Computed values

* GaBP2 (P3m1), ε_biax = +2% in the (0001) plane, all other strains zero: LDA computed energy gap 0.42 eV
* WGeC2 (R3m): PBEsol+SOC density of states N(E) averaged over approximately EF ± 0.2 eV 0.334 states/eV per atom, average electron speed at the Fermi level 3.858 10⁵ m/s
* Ga2AlP3 (P3m1): GW (G0W0 from PBE) computed energy gap 2.17 eV
* AlNi (R-3m): LDA formation energy from the elements -0.42 eV per atom [experimental value: AlNi (Pm-3m): formation enthalpy -118 kJ/mol]
* CsCl-type RhIn (Pm-3m): PBEsol density of states N(E) averaged over approximately EF ± 0.2 eV 0.551 states/eV per atom, average electron speed at the Fermi level 3.840 10⁵ m/s, polarization-averaged intraband plasma energy 5.002 eV, directionally averaged resistivity–mean free path product 11.87 10⁻¹⁶ Ω m²
* GaAs, under +0.75% shear between [110] and [001]: PBE+D3 computed energy gap 0.23 eV [experimental value: unstrained GaAs (sphalerite, F-43m): band gap 1.43 eV (at Γ)]
* AlB2-type NbB2 (P6/mmm): r2SCAN ρλ figure of merit for basal-plane transport 6.136 10⁻¹⁶ Ω m², c-axis resistivity scaling figure of merit (ρ0λ) 5.851 10⁻¹⁶ Ω m²
* zinc blende AlP (F-43m), under +1.5% shear between [001] and [110]: GW (G0W0 from PBE) computed energy gap 2.24 eV [experimental value: unstrained AlP (F-43m): band gap 2.45 eV (300 K, indirect absorption edge)]